Formula; Space group; Case; Method; Remark; Result; measured
B-V2O5; C2/c; Ge substituting for V, 1 in 8; HSE06; -; "theoretical widest gap near the Fermi level 2.834 eV; theoretical gap between filled and empty levels 0.000 eV"; undoped V2O5 (Pmmn): band gap 2.2 eV
ordered Mg0.25Zn0.75Se0.25Te0.75; Cm; neutral Mg_i defect, 32 atoms per supercell; HSE06; -; "theoretical widest gap near the Fermi level 1.093 eV; theoretical gap between filled and empty levels 1.093 eV"; -
ZnAl2SeTe3; P1; neutral Se-on-Al antisite (site 1 of 2), 35-atom cell; HSE06; doubtful; theoretical widest gap near the Fermi level 0.833 eV; -
Mg4CdZn3O8; P3m1; neutral Zn-on-Mg antisite (site 4 of 4), 48-atom cell; vdW-DF3-opt1; -; "theoretical widest gap near the Fermi level 0.799 eV; theoretical gap between filled and empty levels 0.799 eV"; -
MgCd2S3; Cm; neutral V_Cd defect (site 4 of 4), 36 atoms per supercell; PBEsol; doubtful: the moment doesn't fit the electron count, so bands are partly filled on this k-mesh; "theoretical widest gap near the Fermi level 1.667 eV; theoretical gap between filled and empty levels 0.000 eV"; -
chalcopyrite CuBS2; -; Cd_Cu defect, site fraction 1/10; LDA; -; "theoretical widest gap near the Fermi level 1.561 eV; theoretical gap between filled and empty levels 0.000 eV"; undoped CuBS2 (I-42d): band gap 3.61 eV (powder, UV-Vis diffuse reflectance)
YSc3In2N6; C2; -; HISS; -; "theoretical widest gap near the Fermi level 3.190 eV; theoretical gap between filled and empty levels 3.190 eV"; -
ordered Sc0.8Ga0.2N; I4/mmm; -; HSEsol; -; "theoretical widest gap near the Fermi level 1.074 eV; theoretical gap between filled and empty levels 1.074 eV"; -
ZrGeO4; I41/a; Mn substituting for Ge, 1 in 4; HSE06; -; "theoretical widest gap near the Fermi level 3.116 eV; theoretical gap between filled and empty levels 3.116 eV; net spin moment of the cell 3 μB; largest spin moment on one atom 2.646 μB"; -
wadsleyite (Mg2SiO4); Imma; Te_Mg defect (site 2 of 3), site fraction 1/16; r2SCAN; -; "theoretical widest gap near the Fermi level 2.236 eV; theoretical gap between filled and empty levels 2.236 eV"; undoped Mg2SiO4 (forsterite, Pnma): band gap 7.8 eV
Sr2ZnO3; C2/c; -; HSE06; -; "theoretical widest gap near the Fermi level 4.150 eV; theoretical gap between filled and empty levels 4.150 eV"; -
beta-GaSe; P63/mmc; -; HSEsol; -; "theoretical widest gap near the Fermi level 1.794 eV; theoretical gap between filled and empty levels 1.794 eV"; band gap 2.0 eV
HfGeSi2O8; Immm; neutral Si-on-Hf antisite, 48-atom cell; GW (G₀W₀@r²SCAN); -; "theoretical widest gap near the Fermi level 4.978 eV; theoretical gap between filled and empty levels 4.978 eV"; -
InClBr2; P1; Te substituting for Cl (site 2 of 2), 1 in 8; rVV10; -; "theoretical widest gap near the Fermi level 1.027 eV; theoretical gap between filled and empty levels 0.477 eV"; -
Hg5O4Cl2; Ibam; -; SOGGA11; -; "theoretical widest gap near the Fermi level 0.941 eV; theoretical gap between filled and empty levels 0.941 eV"; -
MnBiSe2I; C2/m; Pb substituting for Bi, 1 in 6; HSE06; not the ground state; "theoretical widest gap near the Fermi level 1.761 eV; net spin moment of the cell 29 μB; largest spin moment on one atom 4.556 μB"; -
PbFCl-type CaHCl; P4/nmm; Lu_Ca defect, site fraction 1/8; HSE06; -; "theoretical widest gap near the Fermi level 4.139 eV; theoretical gap between filled and empty levels 0.697 eV; net spin moment of the cell 1 μB; largest spin moment on one atom 0.163 μB"; -
stannite Cu2ZnGeSe4; I-42m; Cd substituting for Zn, 1 in 4; vdW-DF2; -; "theoretical widest gap near the Fermi level 0.432 eV; theoretical gap between filled and empty levels 0.000 eV"; undoped Cu2ZnGeSe4 (phase not stated): band gap 1.57 eV (300 K, direct, average or recommended value)
In2S2Se; -; Sb_Se defect in a sheet, 11.1% Sb-doped; r2SCAN; doubtful: the moment doesn't fit the electron count, so bands are partly filled on this k-mesh; theoretical widest gap near the Fermi level 0.243 eV; -
stannite-type Cu2HgSnSe4; -; Hf_Cu defect, site fraction 1/8; HSE06; -; "theoretical widest gap near the Fermi level 0.307 eV; theoretical gap between filled and empty levels 0.000 eV"; undoped Cu2HgSnSe4 (tetragonal, I-42m): band gap 0.17 eV
Lu2ScAlO6; R3; Pb_Sc defect, site fraction 1/4; RS-DDH; -; "theoretical widest gap near the Fermi level 2.309 eV; theoretical gap between filled and empty levels 1.858 eV; net spin moment of the cell 1 μB; largest spin moment on one atom 0.201 μB"; -
ordered Hg0.5Mg0.5Te; R3m; -; HSE06@PBE; -; "theoretical widest gap near the Fermi level 1.052 eV; theoretical gap between filled and empty levels 1.052 eV"; -
ordered Cd0.75Zn0.25S0.25Se0.75; Pm; neutral V_Se defect (site 3 of 3), 32 atoms per supercell; HSE06; -; "theoretical widest gap near the Fermi level 2.212 eV; theoretical gap between filled and empty levels 2.212 eV"; -
La4Cu4O4SSe3; P4mm; neutral V_Se defect (site 2 of 2), 32 atoms per supercell; HISS; -; "theoretical widest gap near the Fermi level 2.186 eV; theoretical gap between filled and empty levels 2.186 eV"; -